We ran PBE+D3(BJ) on InTaCl8 (No. 3) and found that its lattice constant a is 5.900 Å, its cell length b is 7.785 Å, its c-axis length is 6.072 Å, its crystal density is 3.491 g/cc, its nearest-neighbor distance averaged over all atoms is 2.345 Å and its angle β between the conventional lattice vectors a and c is 98.84 degrees. When zirconium tetraiodide (ZrI4) (No. 13) is calculated with rev-vdW-DF2 (remark: doubtful), the electron band mass is 2.00 m_e. When YGaAlN3 (No. 12) is calculated with DFT (PBEsol), the average volume per atom is 11.0 Å^3/atom. When simple cubic Ge (Pm-3m) is calculated with WC, the second-order elastic constant C44 is 9.32 GPa. When Ga3PAs2 (Imm2) is calculated with revPBE, the calculated Eg is 1.06 eV. We ran GFN1-xTB (tight binding) on SiC3 (No. 44) (ε_[100] = +1%, uniaxial) and found that its harmonic average of the effective mass of holes over crystal directions is 1.049 m_e, its total energy per atom referenced to zero strain is 1.319 meV per atom and its σ (uniaxial, tension positive) is 5.038 GPa. When ordered Ga0.2Al0.8As (No. 44) is calculated with DFT (PBE), the calculated minimum direct band gap is 1.500 eV. We ran DFT (PBEsol) on TiIr3O8 (Cmmm) (-1% uniaxial strain along [001]) and found that its average volume per atom is 10.6 Å^3/atom. When ScBi2FeO6 (No. 146) is calculated with PBEsol+U (remark: doubtful), the electron band mass is 3.00 m_e. We ran DFT (PBE) on Fe2CoPd (P4/mmm) and found that its average volume per atom is 12.7 Å^3/atom. When Cu2Si (No. 194) (pressurized to 6 GPa) is calculated with DFT (PBE), the calculated Eg is 0.00 eV. We ran HSE06@PBE on Ba3SrNb2O9 (No. 164) (+3% equibiaxial strain in (0001)) and found that its calculated Eg is 4.53 eV. When WAsI (P-6m2) is calculated with DFT-LDA, the average volume per atom is 20.3 Å^3/atom. We ran DFT-LDA on 2H-tungsten diselenide (No. 194) and found that its B0 is 64 GPa. Experimentally, WSe2 (P63/mmc) has a bulk modulus of 72 GPa. We ran PBE0 on copper(I) chloride (CuCl) (No. 186) (constrained to the CuBr lattice) and found that its calculated minimum direct band gap is 2.080 eV. Experiment gives unstrained CuCl (zincblende, F-43m) a band gap of 3.43 eV (4.2 K, direct). When InScO3 (No. 155) is calculated with DFT-LDA (remark: doubtful), the harmonic average of the effective mass of holes over crystal directions is 1.348 m_e. We ran revPBE+D3(BJ) on wurtzite aluminum nitride (No. 186) and found that its second-order elastic constant C33 is 367.5 GPa, its second-order elastic constant C44 is 117.8 GPa, its Poisson's ratio (Voigt–Reuss–Hill average) is 0.244, its estimated Vickers hardness (empirical correlation) is 19.04 GPa, its polycrystalline longitudinal sound velocity is 10.55 km/s and its polycrystalline shear wave velocity is 6.136 km/s. Experimentally, AlN (P63mc) has a C33 of 390 GPa (wurtzite, 300 K), a C44 of 118 GPa, a Poisson's ratio of 0.25 (ceramic, hot-pressed), a Vickers hardness of 12 GPa (ceramic, hot-pressed), a longitudinal speed of sound of 10.45 km/s (ceramic, sintered, 4-6 um grains, 1-2% voids) and a transverse speed of sound of 6.396 km/s (single crystal, average of measured single-crystal elastic constants). We ran PET-OMat-S (machine-learned potential) on RbAgAu6S4 (No. 8) (ε_[010] = +2%, uniaxial) and found that its total energy per atom referenced to zero strain is -1.384 meV per atom and its σ (uniaxial, tension positive) is 2.951 GPa. We ran GFN1-xTB (tight binding) on alpha-tin (No. 227) and found that its average volume per atom is 34.4 Å^3/atom. In experiments on Sn (Fd-3m), the volume is 34.19 Å³/atom (diffraction). We ran DFT (PBEsol) on a sheet of CrPSe4 (+1.2% biaxial strain in its plane) and found that its maximum local spin moment is 2.679 Bohr magnetons, its total energy per atom referenced to zero strain is 1.952 meV per atom and its mean normal membrane stress (tension positive) is 0.766 N/m. When ordered AlP0.2As0.4Sb0.4 (No. 8) (constrained to the Ga5PAs2Sb2 lattice) is calculated with PBEsol0, the calculated Eg is 2.22 eV. When Sn2SSe (Pmn21) is calculated with GW (G0W0 from PBE), the calculated minimum direct band gap is 1.319 eV. When InGa2N3 (No. 44) is calculated with DFT (r2SCAN), the E_f is -0.43 eV per atom. When Hg3STe2 (P3m1) is calculated with PET-OMat-S (machine-learned potential) (remark: without LO-TO splitting), the top zone-centre optical mode is 221 cm⁻¹.